DFT results

compound; space group; system; lab value; theory; result
Co2Ga3Li; P-3m1; -; -; r2SCAN meta-GGA; "shear modulus 74 GPa; Young's modulus 186 GPa"
ordered In0.25Ga0.75N; P63mc; -; -; r2SCAN meta-GGA; lattice thermal conductivity in its best direction at 300 K by the Boltzmann equation in r2SCAN 88.44 W/(m K)
Cl20S24Sn17Te7; P1; -; -; r2SCAN+rVV10; "density 3.75 g/cm³; energy above competing phases 28 meV/atom; cohesive energy 3.28 eV/atom"
La2NiO6Ti; P-1; -; -; r2SCAN+U; bulk modulus 163 GPa
W2Si3O12; C2/c; -; -; r2SCAN meta-GGA; net moment 0.00 μB per atom
aluminum phosphide; P42/mnm; -; "AlP (cubic, F-43m): density 2.4 g/cm³ (300 K); AlP (zincblende, F-43m): cohesive energy 4.2 eV per atom"; r2SCAN meta-GGA; "density 2.24 g/cm³; energy above competing phases 72 meV/atom; cohesive energy 4.16 eV/atom"
Bi3SbS6; R-3m; temperature: 900, bands: hse06, doping: 19; -; Boltzmann transport at a constant relaxation time (r2SCAN's bands fitted to HSE06's, without spin-orbit coupling); "Seebeck coefficient with 10¹⁹ electrons per cm³ at 900 K from the bands alone -320 μV/K; conductivity mass with 10¹⁹ electrons per cm³ at 900 K 0.31 mₑ; complexity factor with 10¹⁹ electrons per cm³ at 900 K 1.5; peak power factor with electrons at 900 K for 10 fs 15.0 μW/(cm K²); peak power factor with electrons at 900 K for 10 fs along the best axis 22.4 μW/(cm K²); ratio of the best axis's peak power factor with electrons at 900 K to the worst axis's at that doping 112.9"
Al4Cu9Sr; I4/mcm; -; -; r2SCAN meta-GGA; "shear modulus 41 GPa; Young's modulus 109 GPa"
AuRbS; Cmcm; -; volume 29.63 Å³/atom (diffraction); r2SCAN meta-GGA; volume 30.5 Å³ per atom
HfMo4N8Zn2; P2/m; -; -; r2SCAN meta-GGA; bulk modulus 270 GPa
AsCdPd; F-43m; -; -; r2SCAN meta-GGA; volume 19.8 Å³ per atom
Ge2NiO7Ti; P1; -; -; r2SCAN+U; lead of parallel spins over the best other order -0.6 meV per magnetic atom
Ca2N5Y3Zn2; I4/mmm; -; -; r2SCAN meta-GGA; net moment 0.00 μB per atom
O6SnTi2; Pbcn; -; -; TASK; calculated excess of the least direct gap over the band gap in TASK 0.14 eV
K3SbTe3; P213; -; -; HSE06 hybrid DFT; calculated band gap 2.40 eV
CaNb2O8Th; C2; -; -; MPB, on r2SCAN with the gap of HSE06; shortest wavelength at which a waveguide's dispersion is anomalous 580 nm
B4 magnesium oxide; -; -; -; r2SCAN meta-GGA; "largest coupling of a longitudinal thickness vibration 34.9 %; largest longitudinal piezoelectric strain coefficient 43.6 pC/N; largest longitudinal piezoelectric stress coefficient 1.97 C/m²; largest transverse coefficient e31,f of a clamped film 2.35 C/m²; largest longitudinal piezoelectric voltage coefficient 257.7 mV m/N; largest harvesting figure e31,f²/ε 59.7 GPa"
C4ClSTa5; P3m1; -; -; DFT (PBEsol); volume 13.2 Å³ per atom
WSi2; C222; -; WSi2 (I4/mmm): bulk modulus 222 GPa; DFT (PBEsol); bulk modulus 234 GPa
Tl4PdI6; P4/mnc; (103) surface; -; r2SCAN+rVV10; surface energy 0.22 J/m²
As2La4NdO6P2Ru4; I4/mmm; -; -; r2SCAN meta-GGA; "energy above competing phases 53 meV/atom; states at Fermi level 0.23 per eV per atom"
GeH2Rb2; P-1; -; -; r2SCAN meta-GGA; "resistivity times mean free path 70.3 10⁻¹⁶ Ω m²; resistivity times mean free path, along the best axis 38.1 10⁻¹⁶ Ω m²; resistivity times mean free path, along the worst axis 188.0 10⁻¹⁶ Ω m²; spin polarisation of the current, negative for the minority spin 15 %"
Al3GaLiP3Se2; Cmc21; -; -; r2SCANh; energy of formation -0.92 eV per atom
GeSc5Te5; C2/m; -; -; r2SCAN+rVV10; bulk modulus 60 GPa